DFT results

r²SCAN run on Gd1 Ge1 Ir1 [Pnma] finished: maximum on-site magnetic moment = 7.07 μ_B, net magnetization = 0.00 T, absolute spin polarisation at the Fermi level = 0.00 %, ferromagnetic stabilization energy relative to the lowest competing magnetic order = -6 meV per magnetic atom
PBE0 run on O48 Sc23 Tc1 Y8 [P2] (remark: the magnetic order is undecided) finished: maximum on-site magnetic moment = 1.24 μ_B, net magnetization = 0.02 T
r²SCAN+U run on Cu28 La3 Nb1 O48 [P1] finished: maximum on-site magnetic moment = 0.86 μ_B, net magnetization = 0.03 T
r²SCAN run on Gd1 Pt2 Zn3 [P6/mmm] (remark: the magnetic order is undecided) finished: maximum on-site magnetic moment = 7.15 μ_B, net magnetization = 0.85 T, absolute spin polarisation at the Fermi level = 2 %, ferromagnetic stabilization energy relative to the lowest competing magnetic order = 4 meV per magnetic atom
r²SCAN run on Ca1 Fe1 La1 O6 Ti1 [P2_1] finished: maximum on-site magnetic moment = 3.79 μ_B, net magnetization = 0.00 T, ferromagnetic stabilization energy relative to the lowest competing magnetic order = -234 meV per magnetic atom
r²SCAN run on Mn2 O8 V3 [P6_3mc] finished: maximum on-site magnetic moment = 3.87 μ_B, net magnetization = 0.00 T, ferromagnetic stabilization energy relative to the lowest competing magnetic order = -23 meV per magnetic atom
r²SCAN+rVV10 run on Cd3 Cu8 Rh1 Se8 Sn4 Te8 [Imm2] finished: maximum on-site magnetic moment = 0.45 μ_B, net magnetization = 0.00 T, absolute spin polarisation at the Fermi level = 0.00 %, ferromagnetic stabilization energy relative to the lowest competing magnetic order = -21 meV per magnetic atom
r²SCAN run on Ti3Se4 [P63/m] finished: maximum on-site magnetic moment = 0.60 μ_B, net magnetization = 0.00 T, absolute spin polarisation at the Fermi level = 9 %, ferromagnetic stabilization energy relative to the lowest competing magnetic order = -5 meV per magnetic atom
r²SCAN run on Mg1 Mo2 O4 [Fd-3m] finished: maximum on-site magnetic moment = 1.46 μ_B, net magnetization = 0.00 T, ferromagnetic stabilization energy relative to the lowest competing magnetic order = -474 meV per magnetic atom
r²SCAN run on Ir2 Mn1 Zn1 [Fm-3m] finished: maximum on-site magnetic moment = 3.49 μ_B, net magnetization = 0.00 T, absolute spin polarisation at the Fermi level = 0.00 %, ferromagnetic stabilization energy relative to the lowest competing magnetic order = -126 meV per magnetic atom
r²SCAN+U run on Cr3 Li4 Nb2 O16 Ti3 [Cm] (remark: the magnetic order is undecided) finished: maximum on-site magnetic moment = 2.41 μ_B, net magnetization = 0.16 T, ferromagnetic stabilization energy relative to the lowest competing magnetic order = -18 meV per magnetic atom
r²SCAN run on Al2 Cu1 Mn1 [I4/mmm] finished: maximum on-site magnetic moment = 3.07 μ_B, net magnetization = 0.00 T, absolute spin polarisation at the Fermi level = 0.00 %, ferromagnetic stabilization energy relative to the lowest competing magnetic order = -165.1 meV per magnetic atom
r²SCAN run on Cu7 Li1 Ni4 [P4mm] (remark: the magnetic order is undecided) finished: maximum on-site magnetic moment = 0.71 μ_B, net magnetization = 0.22 T, absolute spin polarisation at the Fermi level = 47 %, ferromagnetic stabilization energy relative to the lowest competing magnetic order = 2 meV per magnetic atom
r²SCAN run on Ag2 Cu2 O3 [I4_1/amd] finished: maximum on-site magnetic moment = 0.58 μ_B, net magnetization = 0.00 T, ferromagnetic stabilization energy relative to the lowest competing magnetic order = -44 meV per magnetic atom
r²SCAN run on Hf15RuO32 [P1] (remark: the magnetic order is undecided) finished: maximum on-site magnetic moment = 1.12 μ_B, net magnetization = 0.04 T, ferromagnetic stabilization energy relative to the lowest competing magnetic order = 0.0 meV per magnetic atom
r²SCAN run on Ni2FeSe4 [C2/m] finished: maximum on-site magnetic moment = 3.31 μ_B, net magnetization = 0.16 T, absolute spin polarisation at the Fermi level = 62 %, ferromagnetic stabilization energy relative to the lowest competing magnetic order = 25 meV per magnetic atom
B3LYP run on Cu7 N16 P8 Pt1 [I-4] finished: maximum on-site magnetic moment = 0.54 μ_B, net magnetization = 0.00 T, ferromagnetic stabilization energy relative to the lowest competing magnetic order = -3 meV per magnetic atom
r²SCAN+rVV10 run on Cr1 Pb15 S48 [Cm] (remark: the magnetic order is undecided) finished: maximum on-site magnetic moment = 3.24 μ_B, net magnetization = 0.03 T, ferromagnetic stabilization energy relative to the lowest competing magnetic order = 0.0 meV per magnetic atom
r²SCAN run on Ni8 Si1 [I4/mmm] finished: maximum on-site magnetic moment = 0.58 μ_B, net magnetization = 0.48 T, absolute spin polarisation at the Fermi level = 46 %, ferromagnetic stabilization energy relative to the lowest competing magnetic order = 25 meV per magnetic atom
r²SCAN run on pyrochlore Bi2Ru2O7 (remark: the magnetic order is undecided) finished: maximum on-site magnetic moment = 0.97 μ_B, net magnetization = 0.00 T, absolute spin polarisation at the Fermi level = 0.00 %
r²SCAN run on L10-ordered FeAu finished: maximum on-site magnetic moment = 3.21 μ_B, net magnetization = 1.21 T, absolute spin polarisation at the Fermi level = 51 %, ferromagnetic stabilization energy relative to the lowest competing magnetic order = 47 meV per magnetic atom [experiment: FeAu (P4/mmm): ordered moment = 2.5 μB (film, for Fe)]
r²SCAN+rVV10 run on As16 Cd4 Co1 In7 Sn4 [I-4] finished: maximum on-site magnetic moment = 1.99 μ_B, net magnetization = 0.03 T, absolute spin polarisation at the Fermi level = 89 %, ferromagnetic stabilization energy relative to the lowest competing magnetic order = 16 meV per magnetic atom
r²SCANh run on Cu16Zn8Sn7WS32 [Cm] (remark: the magnetic order is undecided) finished: maximum on-site magnetic moment = 1.00 μ_B, net magnetization = 0.02 T
r²SCAN run on Fe1 Pt2 [I4_1/amd] finished: maximum on-site magnetic moment = 3.41 μ_B, net magnetization = 1.08 T, absolute spin polarisation at the Fermi level = 32 %, ferromagnetic stabilization energy relative to the lowest competing magnetic order = 12 meV per magnetic atom
r²SCAN run on Ge3 Mn5 Ni8 [Pm-3m] (remark: the magnetic order is undecided) finished: maximum on-site magnetic moment = 3.84 μ_B, net magnetization = 1.39 T, absolute spin polarisation at the Fermi level = 44 %, ferromagnetic stabilization energy relative to the lowest competing magnetic order = 3 meV per magnetic atom
r²SCAN run on Li1 P2 Se6 V1 [C2] (remark: the magnetic order is undecided) finished: maximum on-site magnetic moment = 1.81 μ_B, net magnetization = 0.10 T, ferromagnetic stabilization energy relative to the lowest competing magnetic order = 0.0 meV per magnetic atom
r²SCAN run on Fe3 Pd5 [Cmmm] finished: maximum on-site magnetic moment = 3.43 μ_B, net magnetization = 1.20 T, absolute spin polarisation at the Fermi level = 56 %, ferromagnetic stabilization energy relative to the lowest competing magnetic order = 25 meV per magnetic atom
r²SCAN+U run on Co7 Hg1 O48 Sr16 Te8 [P-1] (remark: the magnetic order is undecided) finished: maximum on-site magnetic moment = 2.62 μ_B, net magnetization = 0.03 T, ferromagnetic stabilization energy relative to the lowest competing magnetic order = -11 meV per magnetic atom
r²SCAN run on Tl2Ir2O7 [Fd-3m] finished: maximum on-site magnetic moment = 0.45 μ_B, net magnetization = 0.17 T, absolute spin polarisation at the Fermi level = 97 %, ferromagnetic stabilization energy relative to the lowest competing magnetic order = 8 meV per magnetic atom
HSE06 run on Li1 Nb2 O5 [Cmmm] finished: maximum on-site magnetic moment = 0.26 μ_B, net magnetization = 0.11 T
HSE06 run on Fe11 O24 Ti5 [P1] (remark: the magnetic order is undecided) finished: maximum on-site magnetic moment = 3.93 μ_B, net magnetization = 0.34 T, ferromagnetic stabilization energy relative to the lowest competing magnetic order = -85 meV per magnetic atom
r²SCAN run on Ir2 O6 Sr1 [P-31m] (remark: the magnetic order is undecided) finished: maximum on-site magnetic moment = 0.72 μ_B, net magnetization = 0.00 T